We ran DFT-PBE on KCu2NbSe4 (Ama2) (remark: doubtful) and found that its hole mass (harmonic mean over directions) is 0.939 m_e.
We ran DFT (r2SCAN) on Cs1 Cu2 I3 (No. 63) and found that its lattice constant a is 11.43 Å, its lattice constant b is 13.91 Å, its lattice constant c is 5.516 Å, its density is 4.854 g/cm³, its mean distance to the nearest neighbour is 2.826 Å and its shortest distance from Cs to its first shell of neighbours is 3.859 Å. In experiments on Cs1 Cu2 I3 (Cmcm), a = 10.548, b = 13.172, c = 6.097 Å (diffraction, on the paper's own axes) and the density is 5.01 g/cm³ (single crystal).
We ran PBE0@PBE on B20 ruthenium monosilicide ((110) in-plane biaxial strain of +0.75%) (remark: doubtful: the step to a band edge, which was taken from another method's bands, may not hold here) and found that its theoretical smallest direct gap is 0.988 eV. In the lab, unstrained RuSi (P213) shows a band gap of 0.26 eV (electrical transport).
When Cs2AgSbI6 (P4/mmm) (at 4 GPa) is calculated with PBE+D3(BJ), the volume is 37.8 Å³ per atom.
We ran DFT-PBE on Co1 Ga2 Te4 (No. 111) and found that its largest spin moment on one atom is 1.936 μB.
We ran DFT-PBE on strontium germanate (No. 155) (external pressure of 15 GPa) and found that its mean electron effective mass is 0.38 electron masses.
When WTaS2Se2 (P-6m2) is calculated with DFT (LDA), the formation energy is -0.87 eV per atom.
When Al1 Bi1 La1 O6 Sc1 (No. 146) is calculated with DFT (LDA), the theoretical smallest direct gap is 2.941 eV.
When Ba1 Gd1 (No. 221) is calculated with DFT (LDA) (remark: doubtful), the density of states within about 0.2 eV of the Fermi level is 3.436 states/eV per atom and the spin polarisation near the Fermi level is -48.84 %.
When Mn3Pd3AsP2 (P-6) is calculated with WC, the density of states within about 0.2 eV of the Fermi level is 0.650 states/eV per atom, the spin polarisation near the Fermi level is -18.95 % and the largest spin moment on one atom is 3.413 μB.
We ran PET-OMat-S (machine-learned potential) on cuprous chromite (No. 12) ((001) in-plane biaxial strain of -0.5%) (remark: doubtful) and found that its volume is 11.4 Å³ per atom. Experiment gives unstrained CuCrO2 (R-3m) a volume of 10.91 Å³/atom (diffraction).
We ran HSEsol on CaMgFeH6 (F-43m) and found that its theoretical smallest direct gap is 3.925 eV.
When B2 ScIr (Pm-3m) is calculated with DFT-PBEsol, the volume is 16.3 Å³ per atom. When it is measured, the volume is 16.48 Å³/atom (diffraction).
When Cd2ZnTe3 (Cc) is calculated with DFT-PBEsol, the theoretical band gap is 0.80 eV.
When NaCuO2 (Cmc21) is calculated with DFT-PBEsol, the theoretical smallest direct gap is 1.478 eV.
We ran DFT-PBEsol on Co3 N1 Pb1 (No. 221) and found that its lowest optical phonon at the zone centre (negative if imaginary) is 127.2 cm⁻¹.
We ran WC on BaAlBO3F2 (P-62c) (-0.75% uniaxial strain along [0001]) (remark: doubtful) and found that its hole mass (harmonic mean over directions) is 4.187 m_e.
When ordered AlP0.75As0.25 (No. 8) (uniaxially strained by -2.4% along [010]) is calculated with DFT-PBE, the hole mass (harmonic mean over directions) is 0.319 m_e, the energy relative to the unstrained cell is 4.860 meV/atom and the uniaxial stress, positive in tension is -3.013 GPa.
When rock-salt TiN (Fm-3m) is calculated with DFT (LDA), the volume is 9.2 Å³ per atom. Experimentally, it has a volume of 9.49 Å³/atom (diffraction).
We ran mBJ on ordered AlP0.5As0.5 (No. 156) (shear strain of +3.6% between the [1-100] and [0001] directions) (remark: doubtful) and found that its mean electron effective mass is 0.35 electron masses.
When barium iron niobate (No. 123) (33% unlike-species pairs, P4/mmm ordering) is calculated with DFT-PBEsol (remark: not the ground state), the density of states within about 0.4 eV of the Fermi level is 0.230 states/eV per atom, the spin polarisation near the Fermi level is -36.63 % and the largest spin moment on one atom is 3.311 μB.
When Ca1 H1 Mg1 N1 (No. 109) is calculated with PBE+D3(BJ), the elastic constant C33 is 102.8 GPa, the elastic constant C44 is 55.87 GPa, the Poisson's ratio (Hill average) is 0.180, the longitudinal speed of sound in a polycrystal is 7.721 km/s, the transverse speed of sound in a polycrystal is 4.821 km/s and the elastic Debye temperature is 672.6 K.
We ran DFT-PBEsol on Ba1 Br2 Cl4 Cs2 Sn1 (No. 139) and found that its mean electron effective mass is 0.49 electron masses.
When tetragonal perovskite rubidium tantalate is calculated with DFT (LDA) (remark: without LO-TO splitting), the highest zone-center phonon frequency is 515 cm⁻¹.
We ran DFT (r2SCAN) on Pt1 Ru9 (No. 187) (external pressure of 3 GPa) and found that its change in volume is -0.895 %.
When cubic perovskite barium titanate is calculated with HSE03, the theoretical smallest direct gap is 3.060 eV. When it is measured, the band gap is 3.41 eV (thermal gap from high-temperature equilibrium conductivity (above 600 C), conductivity minimum vs PO2).
When 8H-zinc sulfide (No. 186) ((0001) in-plane biaxial strain of -0.8%) is calculated with DFT (r2SCAN), the mean electron effective mass is 0.20 electron masses. In experiments on unstrained ZnS (phase not stated), the electron mass is 0.28 m_e (at Γ).
When Ag1 Li1 O1 (No. 139) (initial symmetry I4/mmm) is calculated with DFT-PBE, the volume is 13.7 Å³ per atom.
When Hf3 O8 Sn1 (No. 38) (uniaxially strained by +0.75% along [001]) is calculated with DFT-PBE, the energy relative to the unstrained cell is 0.351 meV/atom and the uniaxial stress, positive in tension is 1.665 GPa.
We ran r2SCAN+D3(BJ) on cesium hexafluorosilicate (No. 225) and found that its lowest optical phonon at the zone centre (negative if imaginary) is 69.16 cm⁻¹, its mean electronic relative permittivity is 1.988, its long-wavelength refractive index (mean over directions) is 1.410 and its birefringence (extraordinary less ordinary index) is 0.000. In experiments on Cs2SiF6 (Fm-3m), the refractive index is 1.39 (at 589.3 nm).
When Al2 Hf1 O6 Sr1 (No. 123) is calculated with DFT (LDA) (remark: doubtful: it includes the strain energy of another functional's geometry), the formation energy is -3.30 eV per atom.
We ran PET-OMAD-S (machine-learned potential) on HfZrTi2Mo2N6 (Pm) (+1% biaxial strain in the (001) plane) and found that its energy relative to the unstrained cell is 2.300 meV/atom and its mean in-plane stress, positive in tension is 3.555 GPa.